At the DFT (PBEsol) level, rock-salt InP (Fm-3m) shows an average volume per atom of 20.3 Å³/atom. As measured, InP (F-43m) has a volume of 25.03 Å³/atom (diffraction).
According to PET-OMat-S (machine-learned potential), tetragonal ErFeGa$_{5}$ (P4/mmm) has a ΔE$_{f}$ of -0.39 eV per atom.
According to WC, monoclinic Sr$_{3}$WSe$_{6}$ (C2/m) (remark: doubtful: it includes the strain energy of another functional's geometry) has a ΔE$_{f}$ of -1.11 eV per atom.
According to HSE06 hybrid DFT, monoclinic YAgTe$_{2}$ (C2/m) has a theoretical E$_{g}$ of 1.63 eV.
At the MACE-MPA-0 (machine-learned potential) level, rhombohedral In$_{3}$Ga$_{4}$Sb$_{4}$As$_{3}$ (R3m) (+1.2% biaxial strain in the (0001) plane) shows an average volume per atom of 30.4 Å³/atom.
At the MS-PBEl level, hexagonal hafnium monosilicide (HfSi) (P6$_{3}$/mmc) shows an electronic DOS in a window of about ±0.2 eV centered on the Fermi energy of 0.167 states/eV per atom, a mean carrier speed at the Fermi energy of 4.596 10⁵ m/s and an E − E(Pnma) of 718.7 meV/atom.
At the r2SCAN+D3(BJ) level, triclinic C$_{14}$H$_{16}$Sb$_{2}$S$_{6}$ (P$\bar{1}$) (at 4 GPa) shows a density ρ of 2.633 g/cm³, an avg. NN distance r$_{NN}$ of 1.314 angstrom and a Sb-site bond distance averaged over the first neighbor shell of 1.700 angstrom.
According to r2SCAN meta-GGA, Lu3YO6 (R-3) (on the lattice of Lu3ScO6) has an avg. NN distance r$_{NN}$ of 2.147 angstrom and an average of the 6 shortest interatomic distances from the Y site of 2.198 angstrom.
According to DFT (PBEsol), Pd2Pt6Si (Immm) (-1.5% uniaxial strain along [010]) has an average volume per atom of 14.5 Å³/atom.
According to HSE06 hybrid DFT, tetragonal ordered GeSe$_{0.8}$Te$_{0.2}$ (I4/mmm) has a theoretical E$_{g}$ of 0.17 eV.
According to LAK, cubic ordered TiRhSb$_{0.75}$As$_{0.25}$ (P$\bar{4}$3m) has an average volume per atom of 19.1 Å³/atom.
At the rSCAN level, B2PN (Pm) (remark: doubtful: it includes the strain energy of another functional's geometry) shows a ΔE$_{f}$ of -0.30 eV per atom.
According to r2SCAN meta-GGA, TlPbSbBr6 (P312) has an average volume per atom of 38.7 Å³/atom.
At the r2SCAN meta-GGA level, Ge2BiSbTe5 (P1) shows an average volume per atom of 32.9 Å³/atom.
At the DFT (PBEsol) level, trigonal La$_{3}$In$_{2}$Ga (P$\bar{3}$m1) (+1.6% biaxial strain in the (11-20) plane) shows an electronic DOS in a window of about ±0.2 eV centered on the Fermi energy of 0.615 states/eV per atom, an E(ε) − E(0) of 4.943 meV/atom and a mean biaxial stress (tension positive) of 1.682 GPa.
According to r2SCAN meta-GGA, tetragonal Mn$_{4}$NiAl$_{5}$ (P4/mmm) (+1% biaxial strain in the (100) plane) has a c lattice constant of 17.64 angstrom, a density ρ of 5.165 g/cm³, an avg. NN distance r$_{NN}$ of 2.604 angstrom, a d$_{min}$(Al–first shell) of 2.486 angstrom, a distance from Al to its farthest first-shell neighbor of 2.764 angstrom and a strain perpendicular to the (100) plane of -0.400 %.
At the LAK level, rutile-type silica shows a theoretical E$_{g}$ of 6.78 eV. Measurements on it find an optical gap of 8.75 eV (single crystal, 290 K, optical absorption threshold).
According to DFT (PBEsol), orthorhombic HfZr$_{2}$C$_{2}$ (Immm) has a θ$_{D}$^el of 493.9 K.
According to HSE06+D3, monoclinic ordered Hf$_{0.5}$Ti$_{0.5}$S$_{1.5}$Se$_{0.5}$ (Cm) (+1.8% shear strain between [001] and [010]) has an avg. NN distance r$_{NN}$ of 2.460 angstrom, a d$_{min}$(Ti–first shell) of 2.424 angstrom and a distance from Ti to its farthest first-shell neighbor of 2.578 angstrom.
At the r2SCAN meta-GGA level, monoclinic SnSi$_{4}$O$_{9}$ (C2) (remark: doubtful) shows an electron effective mass m* of 1.44 m_0.
At the SevenNet-0+D3(BJ) (machine-learned potential) level, NaAlSe2 (P-3m1) shows an average volume per atom of 20.6 Å³/atom. In experiments on NaAlSe2 (C2/c), the volume is 24.88 Å³/atom (diffraction).
At the DSH level, C4H5N3O5 (P-1) (-1.5% biaxial strain in the (001) plane) shows a theoretical E$_{g}$ (direct) of 5.545 eV.
At the HSE06 hybrid DFT level, tetragonal Ca$_{2}$PH (P4/nmm) shows a theoretical E$_{g}$ of 1.66 eV.
According to HSE06 hybrid DFT, cubic NbMnNiAl (F$\bar{4}$3m) (on the lattice of NbMnIrAl) has an electronic DOS in a window of about ±0.2 eV centered on the Fermi energy of 0.613 states/eV per atom, a spin polarization around the Fermi energy of -74.02 %, an elastic stiffness constant C$_{44}$ of 64.92 GPa and a max. atomic spin moment m$_{s}$ of 3.536 Bohr magnetons.
At the HSE06+D3(BJ) level, triclinic C$_{54}$H$_{58}$Sn$_{2}$ (P$\bar{1}$) shows a theoretical E$_{g}$ (direct) of 1.091 eV and a hole effective mass m$_{h}$* harmonically averaged over directions of 1.736 m_0.
According to DFT (PBEsol), triclinic Pd$_{2}$Au$_{5}$AgHg (P$\bar{1}$) (P-1 order with 0% unlike pairs) has an average volume per atom of 16.7 Å³/atom.
According to WC, tetragonal CaZnSe$_{2}$ (I$\bar{4}$2d) has an electron effective mass m* of 0.18 m_0.
According to DFT-LDA, tetragonal UCoP$_{2}$ (P4/nmm) has an electronic DOS in a window of about ±0.2 eV centered on the Fermi energy of 1.737 states/eV per atom, a spin polarization around the Fermi energy of 21.87 % and a max. atomic spin moment m$_{s}$ of 0.338 Bohr magnetons.
At the DFT-LDA level, cubic SrPbGe$_{2}$O$_{6}$ (Fm$\bar{3}$m) shows an average volume per atom of 11.0 Å³/atom.
At the r2SCAN meta-GGA level, Cu2AlBSe4 (I-4) shows a ΔE$_{f}$ of -0.46 eV per atom.
At the HLE17 level, rhombohedral ordered Ga$_{0.2}$Al$_{0.8}$P$_{0.2}$As$_{0.8}$ (R3m) shows a theoretical E$_{g}$ of 1.74 eV.
At the HSE06 hybrid DFT level, cubic uranium trialuminide (UAl$_{3}$) (Pm$\bar{3}$m) (+1.5% uniaxial strain along [001]) (remark: not the ground state) shows an electronic DOS in a window of about ±0.2 eV centered on the Fermi energy of 0.384 states/eV per atom, a spin polarization around the Fermi energy of 1.45 %, a max. atomic spin moment m$_{s}$ of 2.384 Bohr magnetons, an E(ε) − E(0) of 2.136 meV/atom and a σ$_{uniaxial}$ (tensile > 0) of 2.252 GPa.